{"compound": "PdTlBi2", "space_group": "P4/nmm", "method": "DFT (r2SCAN)", "theoretical band gap [eV]": 0.0}
{"compound": "ZrTiO2", "space_group": "P-6", "method": "hybrid DFT (HSE06)", "theoretical band gap [eV]": 0.0}
{"compound": "K3V5O14", "space_group": "P31m", "method": "hybrid DFT (HSE06)", "theoretical band gap [eV]": 3.5}
{"compound": "NdCuO2", "space_group": "R-3m", "method": "DFT (r2SCAN)", "remark": "4f levels left out", "theoretical band gap [eV]": 2.6, "observed": "optical gap = 3.14 eV (powder)"}